Calculations on Bi6GeTe10 (space group R-3m) with r²SCAN+rVV10 (remark: without LO-TO splitting) yield a highest Γ-point phonon frequency of 151 cm-1. Calculations on NaCl-type lithium iodide with RPBE (remark: without LO-TO splitting) yield a highest Γ-point phonon frequency of 79 cm-1. Experimentally, LiI (Fm-3m) has a highest zone-centre phonon of 144 cm⁻¹ (film, far-infrared transmission). With r²SCAN+U, we obtain for Sr2MnWO6 (space group P21/c) (remark: without LO-TO splitting) a highest Γ-point phonon frequency of 815 cm-1. Experiment gives it a highest zone-centre phonon of 830 cm⁻¹ (powder, Raman).